Computed values

compound  symmetry  case  theory  theoretical energy band gap [eV]  measured
LiMgBr₃  R3̄  -  r2SCAN+rVV10  5.17  -
O3-type NaCrS₂  -  -  HSE06  2.35  -
HgInCl₄  P1̄  -  HSE06  3.77  -
RbTlSe  Pnma  -  HSE06  2.01  -
BaNbO₃F  Cmc2₁  start: r²SCAN  GW (G0W0@r2SCAN)  5.33  -
α-ZrNI  -  -  HSE06+D3  2.18  -
Hg₂Nb₂O₇  I4₁md  -  HSE06  2.11  Hg2Nb2O7 (Fd-3m): band gap 1.8 eV
LiPdH  P4mm  -  r2SCAN  0.00  -
BaIr₂As₂  I4/mmm  -  r2SCAN+rVV10  0.00  -
LiAlTe2  I-42d  -  HSE06  3.09  -
NbON  Pmmn  -  r2SCAN+D4  1.37  NbON (P21/c): band gap 2.1 eV (film)
AgLuSe2  P212121  -  HSE06  2.08  -